Calculated properties

At the HSE06@PBE level, rhombohedral InGaO3 (R32, no. 155) shows a theoretical bandgap of 3.20 eV. Experiment gives InGaO3 (β-Ga2O3 type, C2/m) a band gap of 3.3 eV (approximate). According to DFT (PBEsol), trigonal ordered MoS1.5Se0.5 (P3m1, no. 156) has a theoretical bandgap of 0.66 eV. As measured, MoS1.5Se0.5 (alloy, P63/mmc) has an optical gap of 1.79 eV (1 layer, photoluminescence). According to DFT (PBEsol), rhombohedral LuInGa2O6 (R3, no. 146) (biaxially strained by +0.8% in the (0001) plane) has a theoretical bandgap of 2.45 eV. At the DFT (PBE) level, orthorhombic AlSi2O6 (C222, no. 21) (biaxially strained by -3% in the (001) plane) shows a theoretical bandgap of 0.00 eV. According to DFT (PBEsol), trigonal GaAlCO (P3m1, no. 156) (+2.4% uniaxial strain parallel to [0001]) has a theoretical bandgap of 0.00 eV. At the DFT (PBEsol) level, orthorhombic AgTlS (Pnma, no. 62) shows a theoretical bandgap of 0.25 eV. At the r2SCAN0 level, tetragonal Ce3HfO8 (P4/mmm, no. 123) shows a theoretical bandgap of 4.37 eV. According to SCAN, Ba2Pd4PBi3 (P4mm) has a theoretical bandgap of 0.00 eV. According to HSE06@PBE, perovskite BaSnO3 has a theoretical bandgap of 2.62 eV. In the lab, BaSnO3 (Pm-3m) shows a band gap of 3.1 eV (perovskite). At the r2SCAN+D3(BJ) level, hexagonal AuCdSn2 (P-6m2, no. 187) (P-6m2 atomic arrangement with 25% mixed pairs) shows a theoretical bandgap of 0.00 eV. According to DFT (PBE), tetragonal Cd6RuPtC2 (P4/mmm, no. 123) has a theoretical bandgap of 0.00 eV. According to DFT (PBEsol), trigonal Fe2Rh3In (P-3m1, no. 164) (biaxially strained by +1% in the (11-20) plane) has a theoretical bandgap of 0.00 eV. According to r2SCAN meta-GGA, orthorhombic ordered ZnSe0.5Te0.25S0.25 (Fmm2, no. 42) has a theoretical bandgap of 1.88 eV. According to HSE06@PBE, wurtzite AlN (P6_3mc, no. 186) (+1% uniaxial strain parallel to [11-20]) has a theoretical bandgap of 5.31 eV. As measured, unstrained AlN (2H, P63mc) has a band gap of 6.2 eV (direct). According to rVV10, rhombohedral ordered Sn0.2Ge0.8Se0.2Te0.8 (R3m, no. 160) has a theoretical bandgap of 0.61 eV. At the r2SCAN meta-GGA level, AgCuIn2Se4 (C2) shows a theoretical bandgap of 0.00 eV. Experiment gives AgCuIn2Se4 (alloy, I-42d) a band gap of 1.09 eV (film, 300 K, optical transmission). According to GW (G₀W₀@PBE), rock-salt PbTe (Fm-3m) (+2.4% uniaxial strain along [001], other dimensions held) has a theoretical bandgap of 1.07 eV. When unstrained PbTe (rock salt, Fm-3m) is measured, the band gap is 0.19 eV (4 K, earlier experiment). According to HSE06 hybrid DFT, ZrTiS4 (P-3m1) (+3% biaxial strain in the (0001) plane) (remark: doubtful: the step to a band edge, which was taken from another method's bands, may not hold here) has a theoretical bandgap of 0.88 eV. At the revTPSS level, MgZn3O4 (R3m) shows a theoretical bandgap of 1.00 eV. Measurements on MgZn3O4 (alloy, P63mc) find a band gap of 3.83 eV (film, optical absorption). According to DFT (PBE), TaNb3C4 (Cmmm) (-2% biaxial strain in the (001) plane) has a theoretical bandgap of 0.00 eV. At the DFT (PBE) level, monoclinic MnFePt2Ni4 (C2/m, no. 12) shows a theoretical bandgap of 0.00 eV. At the PBE+D3 level, tetragonal Ca2PbSnO6 (I4/m, no. 87) (at p = 6 GPa) shows a theoretical bandgap of 0.94 eV. At the HSE06@PBE level, NaLiClI (R3m) (at 0.5 GPa) shows a theoretical bandgap of 4.19 eV. According to PW91, beta-Si3N4 (starting from the P63 structure) has a theoretical bandgap of 4.08 eV. Measurements on Si3N4 (amorphous) find a band gap of 5.0 eV (stoichiometric).